We ran hybrid DFT (HSE06) on the (100) CdTe surface (Pbca) (7.8 Å thick film) and found that its electron affinity χ is 4.14 eV. Measurements on CdTe (zinc blende, F-43m) find an electron affinity of 4.28 eV (300 K). We ran PET-OMat-S (machine-learned potential) on HfZrAsP (P-6m2) and found that its B0 is 133 GPa. We ran TASK on a N_O center (site 1 of 2) in Ba2SrO3 (Fddd) (substituted fraction x = 1/12) and found that its net spin magnetisation per cell is 0.997 μ_B. When a Sb_V center (site 1 of 2) in Zn2V3O8 (C2/m) (substituted fraction x = 1/6) is calculated with HSEsol, the calculated largest Eg near the Fermi energy is 1.851 eV, the calculated occupied-unoccupied gap is 1.851 eV, the net spin magnetisation per cell is 2 μ_B and the maximum atom-resolved spin moment is 1.598 μ_B. When the (0001) Pd2Sn4Sb surface (R-3m) (9.5 Å thick film) is calculated with hybrid DFT (HSE06) (remark: doubtful: it includes the strain energy of another functional's geometry), the surface energy per unit area is 0.65 J/m². We ran BEEF-vdW on a Cs_Rb center (site 1 of 2) in Rb2Mo3As3 (P-6m2) (substituted fraction x = 1/8) and found that its substitutional energy is -0.08 eV. We ran MACE-MPA-0 (machine-learned potential) on S substituting for N (next to 2 Hf and 4 Y) in Y4HfN5 (I4/m) (1 in 15) and found that its substitutional energy is 0.76 eV. We ran HISS+SOC on the (010) BeGeN2 surface (Pna2_1) (11.8 Å thick film) and found that its calculated minimum direct band gap is 4.656 eV. As measured, bulk BeGeN2 (Pmc21) has a band gap of 4.9 eV (powder, diffuse reflectance). We ran DFT (r2SCAN) on an O_i (q = 0) center in bcc Sr (pure-element reservoirs, 32-atom supercell) and found that its energy of formation is -5.69 eV. We ran DFT-PBEsol on a neutral Si vacancy (site 3 of 5) in Si4C (Imm2) (30-atom cell, C-rich) and found that its energy of formation is 1.24 eV. We ran PET-OMat-S (machine-learned potential) on a V_Al (q = 0) center (3-fold site) in NiAg2Al3 (P-6m2) (pure-element reservoirs, 24-atom supercell) and found that its energy of formation is 1.50 eV. When a Hf_Sc center (5-fold site) in Sc2V2GeSi (P4mm) (25% Hf-doped) is calculated with DFT (LDA), the near-Fermi-level density of states (DOS, window half-width ≈ 0.4 eV) is 0.845 states/eV per atom, the net spin magnetisation per cell is 0.000 μ_B and the maximum atom-resolved spin moment is 0.000 μ_B. We ran DFT (LDA) on a P_Se center (site 1 of 6) in Cd4GeSe6 (Cc) (substituted fraction x = 1/24) and found that its net spin magnetisation per cell is 1 μ_B and its maximum atom-resolved spin moment is 0.244 μ_B. When In3Bi3Se7S (R3m) is calculated with PET-OMAD-S (machine-learned potential), the cell volume per atom is 29.5 Å^3/atom. We ran r²SCAN+D3(BJ) on the (010) surface of AuAg3 (C2/m) (7.2 Å film) and found that its surface energy per unit area is 1.46 J/m². We ran SOGGA on the (11-20) Co4NiCu surface (P3m1) (3.7 Å thick film) and found that its near-Fermi-level density of states (DOS, window half-width ≈ 0.2 eV) is 1.290 states/eV per atom, its near-EF spin polarization is -73.91 % and its maximum atom-resolved spin moment is 1.920 μ_B. When a V_Be (q = 0) center (site 1 of 2) in Be2H3BO5 (P1) (33-site supercell) is calculated with r²SCAN+D3(BJ), the net spin magnetisation per cell is 2 μ_B and the maximum atom-resolved spin moment is 0.391 μ_B. We ran DFT-PBEsol on CaPtAl (P4/nmm) and found that its enthalpy of formation is -0.93 eV atom⁻¹. We ran PBEsol+DMFT on a Pd_Mg center (site 1 of 2) in beta-MgMoO4 (substituted fraction x = 1/4) and found that its maximum PM-phase persistent d-shell moment is 1.572 μ_B and its max. instantaneous d moment is 1.699 μ_B. When a Hf_Sc (q = 0) center in ScHfMo4 (F-43m) (24-site supercell) is calculated with hybrid DFT (HSE06), the near-Fermi-level density of states (DOS, window half-width ≈ 0.4 eV) is 0.598 states/eV per atom. We ran OFR2 on Sn substituting for Ge in ZrPdGe (Pnma) (1 in 8) and found that its substitutional energy is 0.86 eV. We ran DFT (r2SCAN) on a V_Se (q = 0) center (site 3 of 3) in Cd7Se5Te2 (I-4m2) (28-site supercell) and found that its average displacement of first-nearest-neighbor atoms away from the defect site is -0.012 Å and its maximum host-atom displacement is 0.837 Å. We ran MACE-MPA-0 (machine-learned potential) on the (101) Nb4Mo surface (I4/m) (8.8 Å thick film) and found that its surface energy per unit area is 2.54 J/m². We ran DFT-PBEsol on a V_Se (q = 0) center (next to 3 Sn) in a sheet of TaSn2Se6 (pure-element reservoirs, 27-atom supercell) and found that its energy of formation is 0.78 eV.